Computed values

Q: What does CHGNet 0.3.0 (machine-learned potential) give for a sheet of C (-2.4% biaxial strain in its plane) (remark: without LO-TO splitting)?
A: The highest optical phonon frequency at Γ is 1336 cm⁻¹.

Task: estimate the DFT (PBE) result for rhombohedral KLiNb2O6 (R3).
Answer: directionally averaged hole effective mass (harmonic mean) 1.672 mₑ

Task: estimate the DFT (PBEsol) result for InGaAlP3 (P3m1).
Answer: wavenumber of the lowest-lying optical phonon at the Brillouin zone centre (negative if imaginary) 57.15 cm⁻¹

Q: What does rSCAN give for Mg2SSe (R3m) (remark: doubtful)?
A: The directionally averaged hole effective mass (harmonic mean) is 0.628 mₑ.

Q: What does AM05 give for cubic Cu3N (Pm-3m) (-3.6% uniaxial deformation along [001])?
A: The mean atomic volume is 13 A^3/atom.
As measured, unstrained Cu3N (Pm-3m) has a volume of 13.87 Å³/atom (diffraction).

Task: estimate the DFT-LDA result for orthorhombic ScBSb2 (Pmma).
Answer: E_form 0.2 eV atom⁻¹

Q: What does r2SCAN meta-GGA give for trigonal K4Ga4SSe7 (P3m1)?
A: The density of states N(E) averaged over approximately E_F ± 0.4 eV is 0.927 states/eV per atom.

Task: estimate the DFT-LDA result for IrCu2NiAl4 (Pmm2) (on the lattice of IrPt2NiAl4).
Answer: density of states N(E) averaged over approximately E_F ± 0.2 eV 0.331 states/eV per atom